In the lab, SnO2 (P42/mnm) shows an ionisation energy of 8.6 eV. Calculations on the rutile SnO2 (001) surface [P4_2/mnm] (t_film = 4.8 Å) with r2SCAN meta-GGA yield an ionisation energy of 6.5 eV.

Calculations on the AgCuI2 (11-20) surface [P3m1] (t_film = 10.8 Å) with DFT (PBEsol) yield an ionisation energy of 5.0 eV.

Experimentally, SnSe (orthorhombic (GeS-type, Pnma)) has an ionisation energy of 4.92 eV ((100) face, XPS secondary cut-off). Calculations on the rock-salt SnSe (001) surface [Fm-3m] (t_film = 12.0 Å) with LAK yield an ionisation energy of 4.2 eV.

With DFT (PBEsol), we obtain for the rutile GeO2 (110) surface (t_film = 9.4 Å) an ionisation energy of 7.7 eV.

Calculations on a (11-20) film of InGaAlAs3 (about 8 Å thick (on the ordered crystal's own axes)) with r2SCAN+D4 yield an ionisation energy of 5.3 eV.

Calculations on the (010) surface of Si2N2O [Cmc21] (11.1 Å film) with r2SCAN meta-GGA yield an ionisation energy of 6.8 eV.

With r2SCAN+D4, we obtain for the In3P2As (100) surface [Imm2] (t_film = 4.2 Å) an ionisation energy of 5.5 eV.

Calculations on a slab cut parallel to the (101) plane of TiO2 (~10 Å thick, outermost O replaced by S) with DFT (PBEsol) yield an ionisation energy of 7.2 eV.

In experiments on KF (Fm-3m), the ionisation energy is 10.44 eV (photoelectric threshold). With DFT (PBE), we obtain for the (001) surface of KF [Fm-3m] (5.4 Å film) an ionisation energy of 5.9 eV.

In experiments on GaS (P63/mmc), the ionisation energy is 6.5 eV (ultraviolet photoemission in ultrahigh vacuum). Calculations on a two-dimensional structure of GaS [R-3m] (4-layer-thick film) with PBE+D3(BJ) yield an ionisation energy of 5.7 eV.

Calculations on the Cs2O (11-20) surface [R-3m] (t_film = 6.4 Å) with DFT (PBE) yield an ionisation energy of 2.3 eV.

With DFT (PBEsol), we obtain for the (010) surface of GaAlAs2 [Cm] (6.0 Å film) an ionisation energy of 5.2 eV.

With DFT (PBE), we obtain for the hexagonal-diamond Ge (11-20) surface (8.0 Å thick hydrogen-passivated film) an ionisation energy of 4.7 eV.

With DFT-LDA, we obtain for the ordered AlP0.25As0.25Sb0.5 (010) surface [Cm] (t_film = 4.1 Å) an ionisation energy of 5.5 eV.

Calculations on a two-dimensional structure of Sb2Te3 [R-3m] (2-layer-thick film) with PBE+D3 yield an ionisation energy of 3.8 eV.

In the lab, WS2 (R3m) shows an ionisation energy of 5.74 eV (film, 1 layer). Calculations on a two-dimensional structure of WS2 [P6_3/mmc] (3-layer-thick film) with DFT (PBE) yield an ionisation energy of 5.1 eV.